Task: estimate the MACE-MPA-0 (machine-learned potential) result for Fe2Co2PdNi [P4/mmm, tetragonal].
Answer: c44 116.9 GPa

Q: What does GFN1-xTB (tight binding) give for ordered GaP0.8As0.2 [R3m, rhombohedral]?
A: The c44 is 33.28 GPa.

Task: estimate the PET-OMat-S (machine-learned potential) result for ordered Na0.5Li0.5BaBi [P-62m, hexagonal].
Answer: c44 20.12 GPa

Task: estimate the r2SCAN meta-GGA result for rock-salt ZrN [Fm-3m].
Answer: c44 123.7 GPa, Hill-averaged Poisson ratio 0.253, longitudinal sound speed in the polycrystalline material 8.094 km/s, transverse wave speed c_T in a polycrystalline solid 4.656 km/s and θ_D^el 671.2 K
In experiments on it, the C44 is 138 GPa (295 K, neutron scattering), the Poisson's ratio is 0.25 and the Debye temperature is 515 K (B1, calorimetric, computed per mole of metal atoms, not per mole of all atoms, low-temperature specific heat).

Task: estimate the DFT (PBE) result for bcc Na.
Answer: c44 6.18 GPa and Hill-averaged Poisson ratio 0.338
Measurements on it find a C44 of 4.3 GPa and a Poisson's ratio of 0.361 (Voigt-Reuss-Hill average of measured elastic constants).

Q: What does PET-OMat-S (machine-learned potential) give for YTaP2Cl2 [R-3m, rhombohedral]?
A: The c44 is 25.80 GPa.

Q: What does PET-OMat-S (machine-learned potential) give for TiNbW2Co8 [P3m1, trigonal]?
A: The c44 is 73.55 GPa, the Hill-averaged Poisson ratio is 0.298, the longitudinal sound speed in the polycrystalline material is 5.540 km/s, the transverse wave speed c_T in a polycrystalline solid is 2.972 km/s and the θ_D^el is 429.0 K.

Task: estimate the MACE-MPA-0 (machine-learned potential) result for TaMoC2 [P4/mmm].
Answer: c44 147.8 GPa

Task: estimate the DFT (PBE) result for InGaSe3 [P63/mmc].
Answer: c44 23.37 GPa

Q: What does DFT (PBE) give for TiRu [Pm-3m, cubic] (fixed ZrRu cell)?
A: The c44 is 44.82 GPa, the Hill-averaged Poisson ratio is 0.213, the longitudinal sound speed in the polycrystalline material is 4.932 km/s, the transverse wave speed c_T in a polycrystalline solid is 2.978 km/s and the θ_D^el is 377.1 K.

Task: estimate the SevenNet-l3i5 (machine-learned potential) result for Li2BiNbO6 [P4/m, tetragonal].
Answer: c44 43.33 GPa

Q: What does SevenNet-l3i5 (machine-learned potential) give for MgCdZnTe3 [P3m1]?
A: The c44 is 12.04 GPa, the Hill-averaged Poisson ratio is 0.330, the longitudinal sound speed in the polycrystalline material is 3.364 km/s, the transverse wave speed c_T in a polycrystalline solid is 1.694 km/s and the θ_D^el is 175.5 K.

Task: estimate the r2SCAN meta-GGA result for TiN [Fm-3m] (on the lattice of InN).
Answer: c44 125.7 GPa and Hill-averaged Poisson ratio 0.137
In the lab, unstrained TiN (cubic, Fm-3m) shows a Poisson's ratio of 0.19.

Task: estimate the PET-MAD-S 1.6 (machine-learned potential) result for CsKFCl [P4/mmm, tetragonal].
Answer: c44 5.62 GPa, Hill-averaged Poisson ratio 0.292, longitudinal sound speed in the polycrystalline material 3.272 km/s, transverse wave speed c_T in a polycrystalline solid 1.773 km/s and θ_D^el 183.9 K

Q: What does GFN1-xTB (tight binding) give for SnGe9Si6 [P3m1]?
A: The c44 is 27.77 GPa.

Q: What does PET-OMAD-S (machine-learned potential) give for ordered InP0.5Sb0.5 [P3m1, trigonal]?
A: The c44 is 19.40 GPa, the Hill-averaged Poisson ratio is 0.312, the empirically estimated Vickers hardness is 3.261 GPa, the longitudinal sound speed in the polycrystalline material is 3.848 km/s, the transverse wave speed c_T in a polycrystalline solid is 2.013 km/s and the θ_D^el is 216.3 K.